Ag1 Cu6 (space group I4/mmm), lithium at the silver position (Li_{Ag}), site fraction 1/5
functional: HSE06
substitutional energy: -0.66 eV

stannite Cu2CdGeSe4 (space group I-42m), Ti substituting for Ge, 1 in 4
functional: HSE06
theoretical largest energy gap near the Fermi level: 1.276 eV
theoretical electronic gap between occupied and empty levels: 1.276 eV
measured: Cu2CdGeSe4 (I-42m): optical gap = 1.2 eV (taken as a direct gap, at 300 K, from a Tauc plot of absorption, on a single crystal)

ordered Ge₀.₆₂₅Si₀.₃₇₅ (space group Pm)
functional: HSE06
theoretical largest energy gap near the Fermi level: 0.801 eV
theoretical electronic gap between occupied and empty levels: 0.801 eV

Au1 Ba2 F2 Te2 (space group P-4m2), antimony at the tellurium position (Sb_{Te}), site fraction 1/8
functional: HSE06
remark: doubtful: it includes the strain energy of another functional's geometry
substitutional energy: 0.94 eV